Within r2SCAN+rVV10, PtRh3Te8 (C2/m) is found to have a volume of 24.2 Å³/atom.
triclinic C20H20Cl2N2O4 (P-1) was studied in r2SCAN+rVV10, where its volume equals 9.6 Å³/atom. In the lab, it shows a volume of 10.02 Å³/atom (100 K, diffraction).
Within r2SCAN meta-GGA, tetragonal Mg-Zr-Pt compound Mg3ZrPt4 (P4/mmm) is found to have a volume of 16.1 Å³/atom.
orthorhombic PbLi2TeO6 (Pnn2) was studied in r2SCAN meta-GGA, where its volume equals 11.6 Å³/atom.
monoclinic Sr-Pd-Pt compound Sr4PdPt2 (Cm) was studied in r2SCAN meta-GGA, where its volume equals 30.4 Å³/atom.
Within r2SCAN+rVV10, tetragonal CuBaTe2Se4 (I-42m) is found to have a volume of 27.2 Å³/atom.
tetragonal Fe-Pd-Al compound FePd9Al2 (P4/mmm) was studied in r2SCAN meta-GGA, where its volume equals 14.5 Å³/atom.
Within r2SCAN+rVV10, tetragonal Ga2Ba4Te2S5 (P4/mbm) is found to have a volume of 28.2 Å³/atom.
orthorhombic Sr-Pd-Ag compound Sr5PdAg2 (Pbam) was studied in r2SCAN meta-GGA, where its volume equals 35.4 Å³/atom.
hexagonal aluminum hafnium nitride AlHf4N3 (P6_3/mmc) was studied in r2SCAN meta-GGA, where its volume equals 13.6 Å³/atom.
tetragonal HgK2SiTe4 (I-42m) was studied in r2SCAN+rVV10, where its volume equals 32.5 Å³/atom.
triclinic C6H16Cl4N2O4Pd (P-1) was studied in r2SCAN+rVV10, where its volume equals 10.9 Å³/atom. Experimentally, C6H16Cl4N2O4Pd (P-1) has a volume of 11.65 Å³/atom (296 K, diffraction).
tetragonal La-Cu-Zn compound LaCu4Zn8 (I4/mmm) was studied in r2SCAN meta-GGA, where its volume equals 14.8 Å³/atom.
orthorhombic zirconium manganese boride ZrMn4B2 (Cmmm) was studied in r2SCAN meta-GGA, where its volume equals 11.6 Å³/atom.
KLiCdO2 (C2/m) was studied in r2SCAN meta-GGA, where its volume equals 14.6 Å³/atom.
Sr2CrSnO6 (P4/mmm) was studied in r2SCAN+U, where its volume equals 12.3 Å³/atom.
Within r2SCAN+rVV10, rhombohedral radium strontium selenide RaSrSe2 (R-3m) is found to have a volume of 34.7 Å³/atom.
Within r2SCAN meta-GGA, tetragonal Mn-Rh-Pt-Ga compound MnRhPtGa (I-4m2) is found to have a volume of 14.1 Å³/atom.
Within r2SCAN meta-GGA, orthorhombic Y-Pd-Sn compound Y3Pd4Sn4 (Immm) is found to have a volume of 21.6 Å³/atom.
Within r2SCAN meta-GGA, orthorhombic CsBe4B3O9 (Pnma) is found to have a volume of 10.7 Å³/atom.
Within r2SCAN+rVV10, triclinic C19H20Ru (P-1) is found to have a volume of 8.4 Å³/atom.
orthorhombic Sr-Ag-In compound SrAgIn2 (Cmcm) was studied in r2SCAN meta-GGA, where its volume equals 26.0 Å³/atom.
Within r2SCAN meta-GGA, IrPd3Zn4 (P4/mmm) is found to have a volume of 13.8 Å³/atom.
Within r2SCAN+rVV10, monoclinic bismuth nickel telluride BiNi2Te3 (C2/m) is found to have a volume of 23.4 Å³/atom.